Simulation summary

Calculations on InSbS3 (No. 156) with MACE-MPA-0+D3(BJ) (machine-learned potential) yield a ΔHf of -0.51 eV per atom. With r2SCAN+SOC, we obtain for NbAl6 (No. 12) a D(E) averaged from about 0.2 eV below to about 0.2 eV above EF of 0.457 states/eV per atom. With MS2, we obtain for ordered PbMg0.5Zn0.5S2 (No. 6) a harmonic average of the effective mass of holes over crystal directions of 0.947 m_e. With r2SCAN+D3(BJ), we obtain for ZrSeTe (C2/m) (-1.6% uniaxial strain along [010]) a lattice parameter along the a axis of 14.56 Å, a unit-cell parameter b of 3.829 Å, a c of 6.747 Å, a D_calc of 5.849 g/cm3, a mean nearest-neighbor separation of 2.748 Å and a minimum first-shell coordination distance d_min of Zr of 2.668 Å. With HSE12s, we obtain for YHf2Al4 (I4/mmm) (+1.6% biaxial strain in the (001) plane) a calculated bandgap energy of 0.00 eV. Calculations on Al5SiTe4 (No. 87) with vdW-DF3-opt1 yield a D(E) averaged from about 0.2 eV below to about 0.2 eV above EF of 0.280 states/eV per atom. Calculations on Ir2Si (No. 189) with SevenNet-0 (machine-learned potential) yield a ΔHf of -0.46 eV per atom. With LDA, we obtain for Ga2Bi2S5 (P-3m1) (remark: doubtful: it includes the strain energy of another functional's geometry) a ΔHf of -0.46 eV per atom. In the lab, BaAg2SnSe4 (I222) shows a volume of 27.81 Å³/atom (298 K, diffraction). With r²SCAN, we obtain for BaAg2SnSe4 (I-42m) an atomic volume of 28.3 Å³/atom. Calculations on TiNi2Si3 (No. 160) with PET-OMAD-S (machine-learned potential) yield an atomic volume of 13.6 Å³/atom. With HSE, we obtain for GaInAl2N4 (C2/m) a calculated bandgap energy of 3.36 eV. With GGA-PBEsol, we obtain for Hf2TaW6 (No. 12) a D(E) averaged from about 0.2 eV below to about 0.2 eV above EF of 0.735 states/eV per atom, a VRH shear modulus G of 86.48 GPa, a polycrystalline Young's modulus (Hill) of 232.1 GPa, a Poisson's ratio (Voigt–Reuss–Hill average) of 0.342, a longitudinal wave speed cL in a polycrystal of 4.454 km s⁻¹ and a transverse acoustic velocity vT in polycrystalline form of 2.184 km s⁻¹. Calculations on ordered Mg1.5Cd0.5Hf2Co3 (No. 6) with GGA-PBEsol yield an atomic volume of 15.7 Å³/atom. With LDA, we obtain for Ba4Sb2S (No. 139) an atomic volume of 40.7 Å³/atom. With r²SCAN, we obtain for Sr2BiI (P4/mmm) a lowest optical phonon frequency at Γ (imaginary shown as negative) of 39.55 1/cm. Calculations on La4GeP2Se (No. 10) with PET-OMat-S (machine-learned potential) yield an atomic volume of 28.6 Å³/atom. Calculations on SrScAgTe3 (No. 12) with HSE yield a calculated Eg^dir of 1.064 eV. With GGA-PBEsol, we obtain for Hf5TaSiC3 (No. 156) a calculated bandgap energy of 0.00 eV. Calculations on TiVO4 (No. 26) with r²SCAN yield a lowest optical phonon frequency at Γ (imaginary shown as negative) of 68.85 1/cm. With HSE, we obtain for Y2SeO6 (I-42m) an atomic volume of 13.4 Å³/atom. With rev-vdW-DF2, we obtain for ScSiSe3 (No. 36) a D(E) averaged from about 0.2 eV below to about 0.2 eV above EF of 0.214 states/eV per atom. With GGA-PBEsol, we obtain for K3AsS4 (No. 217) an atomic volume of 27.3 Å³/atom. Calculations on tetragonal WO3 (No. 130) (+2.4% uniaxial strain along [100]) with GGA-PBEsol (remark: doubtful) yield a harmonic average of the effective mass of holes over crystal directions of 1.609 m_e. With G0W0+BSE, we obtain for pyrite-type GeN2 (+0.5% biaxial strain in the (001) plane) a binding energy Eb of the lowest-energy direct exciton of 0.282 eV and a refractive index at λ = 589 nm from the Bethe–Salpeter equation of 2.633. With SCAN+rVV10, we obtain for Rb2ZrClBr5 (No. 107) a median energy of optical excitations of 8.164 eV. Calculations on GaO (No. 44) with GGA-PBEsol yield an atomic volume of 15.3 Å³/atom. Calculations on Eu3SnSeTe3 (R3m) with MACE-MPA-0 (machine-learned potential) yield an atomic volume of 33.4 Å³/atom. Calculations on Na2TlNbO4 (I-42m) with GGA-PBEsol yield an atomic volume of 16.3 Å³/atom. Calculations on VSe (No. 194) with r2SCAN+SOC (remark: not the ground state) yield a magnetic moment per atom of 1.49 μ_B/atom. Calculations on PSF3 (Pmn21) (at 4 GPa) with rev-vdW-DF2 yield an atomic volume of 15.0 Å³/atom. With GGA-PBEsol, we obtain for hematite (Fe2O3) (+3.38% shear strain between [11-20] and [0001]) (remark: doubtful) an elastic strain energy of 3.367 meV/atom and a shear stress component of 4.572 GPa. With r²SCAN, we obtain for Mn3Al2Sn (No. 65) a D(E) averaged from about 0.2 eV below to about 0.2 eV above EF of 0.605 states/eV per atom, a DOS spin polarization near EF of -35.76 % and a maximum local spin moment of 3.463 μB.